Calculated properties

With vdW-DF-C09, we obtain for NaYSeTe in R3m, rhombohedral (remark: without LO-TO splitting) a highest phonon wavenumber at q = 0 (without LO–TO splitting) of 208 1/cm.
Calculations on AlGeTe3 in P-31m, trigonal with r²SCAN+rVV10 (remark: without LO-TO splitting) yield a highest phonon wavenumber at q = 0 (without LO–TO splitting) of 293 1/cm.
Calculations on ordered AlP0.5As0.5 in P3m1, trigonal (uniaxial strain ∥ [0001]: +3%, transverse dimensions constant) with PBEsol (remark: without LO-TO splitting) yield a highest phonon wavenumber at q = 0 (without LO–TO splitting) of 401 1/cm.
With HSE06, we obtain for BaPtZn in P63/mmc, hexagonal (uniaxial strain ∥ [11-20]: +2%, transverse dimensions constant) (remark: without LO-TO splitting) a highest phonon wavenumber at q = 0 (without LO–TO splitting) of 154 1/cm.
Calculations on Sc4InAlN6 in C2/m, monoclinic with r2SCAN (remark: without LO-TO splitting) yield a highest phonon wavenumber at q = 0 (without LO–TO splitting) of 656 1/cm.
Calculations on Sc2SnSe5 in P-1, triclinic with r²SCAN+D3(BJ) (remark: without LO-TO splitting) yield a highest phonon wavenumber at q = 0 (without LO–TO splitting) of 263 1/cm.
Calculations on CaMgZnAl in F-43m, cubic (at 1.5 gigapascals) with PBEsol (remark: without LO-TO splitting) yield a highest phonon wavenumber at q = 0 (without LO–TO splitting) of 268 1/cm.
With PBEsol, we obtain for Zr6GaAl in P-6m2 (remark: without LO-TO splitting) a highest phonon wavenumber at q = 0 (without LO–TO splitting) of 264 1/cm.
Calculations on RbAgC2 in P4/mmm, tetragonal with PBEsol (remark: without LO-TO splitting) yield a highest phonon wavenumber at q = 0 (without LO–TO splitting) of 1978 1/cm. In the lab, it shows a highest zone-centre phonon of 1961 cm⁻¹ (powder, Raman).
Calculations on Li2PbGeTe4 in I-42m, tetragonal with PET-OMat-S (machine-learned potential) (remark: without LO-TO splitting) yield a highest phonon wavenumber at q = 0 (without LO–TO splitting) of 337 1/cm.
With r2SCAN, we obtain for FeNbF6 in Fm-3m (+1% biaxial strain in the (001) plane, other dimensions held) (remark: doubtful: the run may have ended in a false, metastable or unconverged electronic or spin state; without LO-TO splitting) a highest phonon wavenumber at q = 0 (without LO–TO splitting) of 570 1/cm.
Calculations on SbI3Br2Cl6 in P-1, triclinic with rVV10 (remark: without LO-TO splitting) yield a highest phonon wavenumber at q = 0 (without LO–TO splitting) of 322 1/cm.
With PET-OMAD-S (machine-learned potential), we obtain for YZrBi in I4/mmm (remark: without LO-TO splitting) a highest phonon wavenumber at q = 0 (without LO–TO splitting) of 190 1/cm.
Calculations on Ta5V in P4/mmm, tetragonal with rev-vdW-DF2 (remark: without LO-TO splitting) yield a highest phonon wavenumber at q = 0 (without LO–TO splitting) of 202 1/cm.
With PBEsol, we obtain for TiNiIn5 in P4/mmm, tetragonal (remark: without LO-TO splitting) a highest phonon wavenumber at q = 0 (without LO–TO splitting) of 201 1/cm.
Calculations on Ag2ZnSnS4 in I-42m with HSE06 (remark: without LO-TO splitting) yield a highest phonon wavenumber at q = 0 (without LO–TO splitting) of 345 1/cm.
With PBEsol, we obtain for Mn2CoAl in P4mm, tetragonal (remark: doubtful; without LO-TO splitting) a highest phonon wavenumber at q = 0 (without LO–TO splitting) of 362 1/cm.
Calculations on CaLaLuZn in I4/mmm, tetragonal with PET-OMat-S (machine-learned potential) (remark: without LO-TO splitting) yield a highest phonon wavenumber at q = 0 (without LO–TO splitting) of 174 1/cm.
Calculations on PbSe2 in Pa-3, cubic ((111)-plane biaxial strain: -1.2%) with HSE06 (remark: without LO-TO splitting) yield a highest phonon wavenumber at q = 0 (without LO–TO splitting) of 283 1/cm.
Calculations on SrYScTe4 in P2/m, monoclinic ((001)-plane biaxial strain: +0.8%) with r2SCAN (remark: without LO-TO splitting) yield a highest phonon wavenumber at q = 0 (without LO–TO splitting) of 220 1/cm.
Calculations on KNaOsO4 in I-4, tetragonal with HSE06 (remark: without LO-TO splitting) yield a highest phonon wavenumber at q = 0 (without LO–TO splitting) of 931 1/cm.
With SevenNet-0 (machine-learned potential), we obtain for LaIrGe3 in I4mm, tetragonal (remark: without LO-TO splitting) a highest phonon wavenumber at q = 0 (without LO–TO splitting) of 222 1/cm.
Calculations on Li2GaRhO4 in P2/m, monoclinic with SevenNet-0 (machine-learned potential) (remark: without LO-TO splitting) yield a highest phonon wavenumber at q = 0 (without LO–TO splitting) of 511 1/cm.
With HSE06, we obtain for CaPtCu4 in P-6m2, hexagonal (remark: without LO-TO splitting) a highest phonon wavenumber at q = 0 (without LO–TO splitting) of 244 1/cm.
Calculations on Mg4VO5 in I4/m, tetragonal with r2SCAN (remark: not the ground state; without LO-TO splitting) yield a highest phonon wavenumber at q = 0 (without LO–TO splitting) of 560 1/cm.
Calculations on Sn4Si3C in P3m1 (+2.25% biaxial strain in the (0001) plane) with LDA (remark: without LO-TO splitting) yield a highest phonon wavenumber at q = 0 (without LO–TO splitting) of 543 1/cm.
With r2SCAN, we obtain for AgAlSiTe4 in I-4, tetragonal (remark: without LO-TO splitting) a highest phonon wavenumber at q = 0 (without LO–TO splitting) of 357 1/cm.
Calculations on Cu2Al3 in P-3m1, trigonal with PET-OMat-S (machine-learned potential) (remark: without LO-TO splitting) yield a highest phonon wavenumber at q = 0 (without LO–TO splitting) of 344 1/cm.
Calculations on VMn3Ga2C2 in P3m1, trigonal with r2SCAN (remark: without LO-TO splitting) yield a highest phonon wavenumber at q = 0 (without LO–TO splitting) of 636 1/cm.
With B3LYP, we obtain for ordered Hg0.25Cd0.75S0.75Se0.25 in R3m, rhombohedral (remark: without LO-TO splitting) a highest phonon wavenumber at q = 0 (without LO–TO splitting) of 281 1/cm.
With LDA, we obtain for CBrN in Pmmn, orthorhombic (at 4 gigapascals) (remark: without LO-TO splitting) a highest phonon wavenumber at q = 0 (without LO–TO splitting) of 2204 1/cm. When CBrN (Pmmn) at ambient pressure is measured, the highest zone-centre phonon is 2190 cm⁻¹ (polycrystal, 78 K, Raman).
With PET-MAD-S 1.6 (machine-learned potential), we obtain for ordered Al0.25Ga0.75P0.5As0.5 in P3m1, trigonal (at 4 gigapascals) (remark: without LO-TO splitting) a highest phonon wavenumber at q = 0 (without LO–TO splitting) of 446 1/cm.